B1 BaO by HSEsol => ε_s 58 [observed: static permittivity = 32.8]
perovskite NdO3Sc by r2SCAN+D4 => ε_s 23 [observed: static permittivity = 27 (perovskite, polycrystal)]
Eu2W3O12 (C2/c) by HSE06+D3 (remark: D3 may have made this false) => ε_s 11
MnNb2O6 (Pbcn) by PBE+U => ε_s 26 [observed: static permittivity = 20.9 (ceramic, at 6.8 GHz)]
rock-salt AgBr (Fm-3m, No. 225) by r2SCAN+rVV10 => ε_s 11 [observed: static permittivity = 12.17 (298 K)]
BaNiF4 (Cmc21) by RPBE => ε_s 14
rock-salt CaO by revPBE => ε_s 18 [observed: static permittivity = 11.1 (infrared dielectric response)]
N6Sr (Fddd, No. 70) by PBE+D3 => ε_s 7 [observed: static permittivity = 8.3]
orthorhombic FeO3Y by GGA-PBEsol => ε_s 57
rock-salt CaSe by RPBE => ε_s 13 [observed: static permittivity = 7.8]
KTiO(AsO4) (Pna21) by PBE0 => ε_s 16 [observed: static permittivity = 18]
α-SnS (Pnma) by RPBE => ε_s 18 [observed: static permittivity = 32 (orthorhombic, distorted NaCl)]
3R-AlCuO2 by revPBE+D3 => ε_s 10 [observed: static permittivity = 5.5 (single crystal, along c, polarized infrared reflectance)]
sphalerite TeZn by PBE+D3 => ε_s 11 [observed: static permittivity = 10.4 (cubic, 300 K)]
lawrencite (FeCl2) (R-3m) by HSE06+D3 (remark: D3 may have made this false) => ε_s 6
rock-salt CaS by HSE => ε_s 11 [observed: static permittivity = 9.3]